PdGe2 (No. 64), uniaxial [001] strain of +1.5% by HSE06 → calculated band gap 0.00 eV
Ga (Im-3m) by r2SCAN → volume 18.2 Å³ per atom; vs lab value: Ga (Cmcm): volume = 18.63 Å³/atom (220 K, diffraction)
Nb3TiB2Sn2 (No. 156), same cell size and shape as Nb3TiC2Sn2 by r2SCAN → density of states within about 0.2 eV of the Fermi level 0.437 states/eV per atom, shear modulus (Hill average) 98.35 GPa, Young's modulus (Hill average) 249.4 GPa, elastic constant C11 272.5 GPa, elastic constant C12 120.3 GPa, elastic constant C13 129.8 GPa
SnHfS2Te2 (No. 74), +2.4% biaxial strain parallel to (001) by PBEsol → density of states within about 0.4 eV of the Fermi level 0.340 states/eV per atom, energy relative to the unstrained cell 4.672 meV/atom, mean in-plane stress, positive in tension 1.131 GPa
RuCs2Cl5Br (No. 107), uniaxial [100] strain of -1.5% by PBEsol → density of states within about 0.2 eV of the Fermi level 0.726 states/eV per atom, spin polarisation near the Fermi level -99.99 %, largest spin moment on one atom 1.215 μB, energy relative to the unstrained cell 0.361 meV/atom, uniaxial stress, positive in tension -0.287 GPa
Cu2Au7 (No. 12) by EAM (force field) → volume 15.9 Å³ per atom
Ni3Ag2Cu2 (I4mm) by EAM (force field) → elastic constant C44 54.13 GPa, Poisson's ratio (Hill average) 0.367, longitudinal speed of sound in a polycrystal 4.108 km/s, transverse speed of sound in a polycrystal 1.880 km/s, elastic Debye temperature 265.7 K
ScPtCuZn (F-43m) by r2SCAN → density 10.03 g/cm³, mean distance to the nearest neighbour 2.707 Å, lattice constant a 6.253 Å, mean distance from the Zn site to its 8 nearest neighbours 2.707 Å
MoPb3O6 (No. 12), (001) plane strained biaxially by -3%, remaining dimensions unchanged by PET-MAD-S 1.6 (machine-learned potential) → energy relative to the unstrained cell 18.37 meV/atom, mean in-plane stress, positive in tension -6.763 GPa
LaAg5Se4 (C2/m), +0.8% biaxial strain in the (100) plane by MACE-MPA-0 (machine-learned potential) → volume 25.2 Å³ per atom
CdMg7S6Se2 (P3m1), +2% biaxial strain in the (0001) plane by r2SCAN → volume 24.4 Å³ per atom
SnSbAs2 (No. 160) by HISS → calculated band gap 0.00 eV